Computed values

Sr2CdO3 [Immm], neutral fluorine at an interstitial site (F_i), 30-site supercell
functional: HSE06
maximum displacement of a host atom from its unrelaxed position: 0.607 Å

CoCu3Al [I4mm], (110) facet, 3.8 Å thick film
functional: PBEsol
DOS within ~0.2 eV of E_F: 0.531 states/eV per atom
spin polarization ratio near the Fermi energy: -25.91 %
largest atomic spin magnetic moment: 1.853 μ_B

InSn5O3F3Br3 [P1], intermediate pair configuration
functional: HISS
computed largest energy gap near the Fermi level: 2.626 eV
computed energy gap between occupied and unoccupied states: 2.626 eV

Th3Pt4 [R-3], neutral platinum vacancy defect (VPt) (site 3 of 3), 28-site supercell, μ_Th at the Th-rich limit
functional: PBEsol
E_form: 0.4 eV

Mn2RuC6N6 [P-31m], neutral H interstitial, 30-atom cell, from the pure elements
functional: HSE06
E_form: 1.5 eV

ErAuCu4 [F-43m]
functional: PBEsol+D3(BJ)+U+SOC
remark: doubtful: the cells may be in different spin or electronic states, so their differences needn't come from the stated change
DOS within ~0.4 eV of E_F: 0.504 states/eV per atom
largest atomic spin magnetic moment: 2.878 μ_B
maximum absolute local orbital moment: 4.794 μ_B

CdAl2S3Se [P1], neutral cadmium-on-aluminum antisite (CdAl) (site 1 of 2), 35-site supercell
functional: vdW-DF-C09
net μ_spin per cell: 1 μ_B
largest atomic spin magnetic moment: 0.202 μ_B

CuP4 [P2_1/c], (010) facet, 7.3 Å thick film
functional: r2SCAN
DOS within ~0.2 eV of E_F: 0.315 states/eV per atom

Hf5ZrCu10 [I4mm]
functional: MACE-MPA-0 (machine-learned potential)
V/N: 16 Å3/atom

Mn3Al8CdSi [P1], dopants close together
functional: HSE06
remark: doubtful: it includes the strain energy of another functional's geometry
pair binding energy (negative = bound): -5.220 eV

NiAgSe3 [C2/m]
functional: MACE-MPA-0 (machine-learned potential)
V/N: 20 Å3/atom

LaLuO3 [R-3], neutral krypton at an interstitial site (Kr_i), 30-site supercell
functional: PBE0-1/3
computed largest energy gap near the Fermi level: 6.675 eV
computed energy gap between occupied and unoccupied states: 6.675 eV
expt.: LaLuO3 (Pnma): optical gap 5.6 eV (at an unstated temperature, on a single crystal)